Simulation summary

According to r2SCAN+rVV10, ZnSnBr4 (space group P-421c) has a calculated direct band gap of 2.50 eV.
According to r2SCAN+rVV10, Sr5Bi2Te2S6 (space group P-3m1, #164) has an average volume per atom of 28.9 Å3/atom.
At the HSE06 with spin-orbit coupling level, PdBrF (space group P3m1, #156) shows a minimum direct gap minus fundamental gap from HSE06 with spin-orbit coupling of 0.24 eV and a HSE06 band gap reduction due to spin-orbit coupling of 0.04 eV.
According to DFT-r2SCAN, Cs2AgSb (cesium silver antimonide) (space group Cmcm, #63) has an average volume per atom of 42.5 Å3/atom.
At the r2SCAN+rVV10 level, potassium triborate (space group P-42_1m, #113) shows an average volume per atom of 10.8 Å3/atom.
According to DFT-HSE06, KMnHO (space group Cmce, #64) has a calculated E_gap of 3.14 eV.
According to r2SCAN+U, potassium vanadium trifluoride (space group C222_1, #20) has an average volume per atom of 14.7 Å3/atom. In experiments on KVF3 (Pm-3m), the volume is 14.10 Å³/atom (diffraction).
According to DFT-r2SCAN, Sr3RhO6 (space group R-3c) has a total magnetic moment per atom of 0.00 μB/atom.
At the r2SCAN+U level, LiMnPd2O6 (lithium manganese palladium oxide) (space group C2/m, #12) shows an average volume per atom of 11.6 Å3/atom.
At the r2SCAN+rVV10 level, monoclinic chromous sulfide shows an average volume per atom of 16.3 Å3/atom. As measured, CrS (P63/mmc) has a volume of 14.81 Å³/atom (diffraction).
According to r2SCAN+rVV10, dithallium carbonate (space group C2/m, #12) has an average volume per atom of 17.1 Å3/atom.
At the r2SCAN+rVV10 level, PbAl2Te4 (lead aluminum telluride) (space group P4/nbm, #125) shows a total magnetic moment per atom of 0.00 μB/atom.
At the DFT-r2SCAN level, Mn4Co11Ge5 (space group R-3m) shows a calculated E_gap of 0.00 eV.
According to r2SCAN+rVV10, RaSiO2S (space group P2_12_12_1, #19) has a D_calc of 4.96 g cm⁻³, a signed distance to the hull of all other phases (positive above) of 27 meV per atom and an atomization energy per atom of 5.78 eV/atom.
According to r2SCAN+U+rVV10, Sr2CrMoO6 (space group I4/m) has an average volume per atom of 12.0 Å3/atom.
According to GW (G0W0 from r2SCAN), YAgS2 (yttrium silver sulfide) (space group R-3m, #166) (start: r²SCAN) has a calculated E_gap of 3.29 eV.